ZrNbCN (P4/nmm) | anisotropic Eliashberg theory in PBEsol | superconducting temperature by anisotropic Eliashberg theory: 16.9 K
ordered Ta0.25Nb0.75C (Pm-3m) | anisotropic Eliashberg theory in PBEsol | superconducting temperature by anisotropic Eliashberg theory: 10.4 K
BeNbTe (Cmcm) | anisotropic Eliashberg theory in PBEsol | superconducting temperature by anisotropic Eliashberg theory: 10.8 K
YPt2B2C (I4/mmm) | anisotropic Eliashberg theory in PBEsol | superconducting temperature by anisotropic Eliashberg theory: 16.9 K [experimental value: superconducting temperature = 10 K (LuNi2B2C type)]
Mg2TiB6 (P6/mmm) | anisotropic Eliashberg theory in PBEsol | superconducting temperature by anisotropic Eliashberg theory: 30.1 K
Pb3Sn2 (Cmcm) | anisotropic Eliashberg theory in PBEsol | superconducting temperature by anisotropic Eliashberg theory: 5.4 K
Zr4Nb4Ni (Cmcm) | anisotropic Eliashberg theory in PBEsol (remark: relaxed again into space group Fmmm) | superconducting temperature by anisotropic Eliashberg theory: 12.2 K
B1 scandium monosulphide | anisotropic Eliashberg theory in PBEsol | superconducting temperature by anisotropic Eliashberg theory: 6.7 K [experimental value: superconducting temperature = 4.8 K (by specific heat, on a polycrystal)]